1. Na3AgO3 (P42/mnm): SevenNet-l3i5 (machine-learned potential) shear modulus (Hill average) 11.31 GPa, Young's modulus (Hill average) 30.95 GPa, elastic constant C11 40.59 GPa, elastic constant C12 36.15 GPa, elastic constant C13 32.18 GPa, elastic constant C33 81.54 GPa
2. BaCaGe2O6 (P4/mmm): MACE-MPA-0 (machine-learned potential) elastic constant C44 130.6 GPa
3. RbO (P-62m), on the lattice of KO: HSE06@PBE calculated smallest direct gap 4.321 eV
4. Fe3Co (Cmmm), +1.5% uniaxial strain along [001]: DFT-LDA net moment 2.00 μB/atom; vs experiment: unstrained Fe0.75Co0.25 (alloy, Im-3m): saturation moment per atom 2.45 μB (magnetization)
5. Ga2AlAs3 (I-4m2): DFT (PBEsol) bulk modulus 71 GPa
6. Na2NiO2 (Immm): DFT (PBE) lattice constant a 2.873 Å, lattice constant b 4.608 Å, lattice constant c 9.552 Å, density 3.589 g/cm³, mean distance to the nearest neighbour 2.077 Å
7. wurtzite SiGe: vdW-DF-cx lowest optical phonon at the zone centre (negative if imaginary) 63.78 cm⁻¹
8. cubic RbZnF3: DFT (PBEsol) (remark: without LO-TO splitting) top optical phonon 375 cm-1